DFT results

compound & space group & system & method & remark & result & observed \\
\hline
Mo3GeSi5 & Imm2, orthorhombic & - & PBEsol & without LO-TO splitting & maximum zone-center phonon frequency (no LO-TO splitting) 431 1/cm & - \\
SrCaAg4Ge2S8 & P222, orthorhombic & - & EV93 & - & hole effective mass (harmonic mean over directions) 0.464 m0; median ħω of optical transitions 5.806 eV & - \\
LiAg3Lu4Te8 & P-3m1, trigonal & - & HSE06 & doubtful: the cell may not be fully relaxed & theoretical bandgap 1.3 eV & - \\
YBi3Mo4N12 & C2, monoclinic & - & r2SCAN & - & calculated density 6.657 g/cm³; nearest-neighbor distance averaged over all atoms 1.923 Å; lattice constant a 10.88 Å; unit-cell edge length b 9.861 Å; unit cell dimension c 6.186 Å; β (conventional cell) 107.7 deg & - \\
ZnRhF6 & R-3, rhombohedral & (10-10) surface, 5.8 Å film & r2SCAN & - & maximum site-projected spin moment 0.581 μ_B & - \\
cubic perovskite caesium cadmium fluoride & Pm-3m, cubic & Al_Cd, 1 in 7 & BEEF-vdW & doubtful: it includes the strain energy of another functional's geometry & substitutional energy -3.0 eV & - \\
SrHfZr2N4 & R3m, rhombohedral & neutral v_Sr, 32-atom cell & r2SCAN & - & DOS near EF (about ±0.4 eV) 0.212 states/eV per atom & - \\
WB (tungsten monoboride) & C2/c, monoclinic & Pt_W, 1 in 14 & PBEsol & - & DOS near EF (about ±0.4 eV) 0.377 states/eV per atom & - \\
Yb2CN2O2 & P-3m1, trigonal & Se_N, 1 in 8 & r2SCAN+SOC & - & DOS near EF (about ±0.4 eV) 2.605 states/eV per atom & - \\
ZrS3 (zirconium trisulphide) & P21/m, monoclinic & 2D form, 1 layer & LDA & - & EA 5.0 eV & - \\
Ag4Cu & P4/nmm, tetragonal & (100) surface, 5.7 Å film & HSE12 & - & DOS near EF (about ±0.2 eV) 0.238 states/eV per atom & - \\
Sc6SiS5 & C2/m, monoclinic & In_Si, 1 in 4 & vdW-DF3-opt1 & doubtful: it includes the strain energy of another functional's geometry & substitutional energy 1.8 eV & - \\
ordered ScSe0.8S0.2 & I4/m, tetragonal & Te_Se, 1 in 12 & r2SCAN+SOC & - & DOS near EF (about ±0.4 eV) 0.493 states/eV per atom & - \\
BaCu3O4 & Cmmm & - & PBEsol+DMFT & - & highest long-lived on-site d-electron moment in the paramagnetic (PM) phase 0.459 μ_B; largest instantaneous d-shell moment m_inst 0.909 μ_B & - \\
LaNiGe2 & Cmcm & (001) surface, 6.3 Å film & SG4 & - & work function φ 3.7 eV & - \\
Zr3Ir2PdAl3 & P-62m & (10-10) surface, 12.3 Å film & optB88-vdW & - & work function φ 3.7 eV & - \\
RbK2Mn2F7 & I4/mmm, tetragonal & Ga_Mn, 1 in 4 & PBEsol+DMFT & not the ground state & highest long-lived on-site d-electron moment in the paramagnetic (PM) phase 4.912 μ_B; largest instantaneous d-shell moment m_inst 4.920 μ_B & - \\
InAl2P3 & Cc, monoclinic & As_P (site 3 of 3), 1 in 24 & r2SCAN & - & lattice constant a 6.875 Å; unit-cell edge length b 11.93 Å; unit cell dimension c 6.870 Å; mean dopant-site bond length (CN = 4) 2.514 Å; lattice volume change on a per-atom basis 0.356 % & - \\
RuPtNi2 & P4/mmm, tetragonal & (110) surface, 9.3 Å film & PBEsol & - & work function φ 5.2 eV & - \\
Ag2SnSbTe4 & P2/m & Bi substituting for Sb, 1 in 4 & r2SCAN & - & substitutional energy -0.3 eV & - \\
Sc4Ge2O & I4/mmm, tetragonal & Si_Ge, 1 in 10 & PET-MAD-S 1.6 (machine-learned potential) & - & substitutional energy 0.3 eV & - \\
Ba5P4 & Cmce, orthorhombic & - & PET-OMat-S (machine-learned potential) & - & volume 33 Å³ per atom & Ba5P4 (Pnma): volume = 32.10 Å³/atom (diffraction) \\
Au5Zn2 & C2/c, monoclinic & (001) surface, 7.3 Å film & PBEsol & - & work function φ 5.0 eV & - \\
CuGa3P2S2 & P-4m2, tetragonal & - & r2SCAN & - & lattice constant a 3.803 Å; unit cell dimension c 10.75 Å; calculated density 4.259 g/cm³; nearest-neighbor distance averaged over all atoms 2.322 Å; mean Ga–neighbor distance (4 nearest neighbors) 2.339 Å & - \\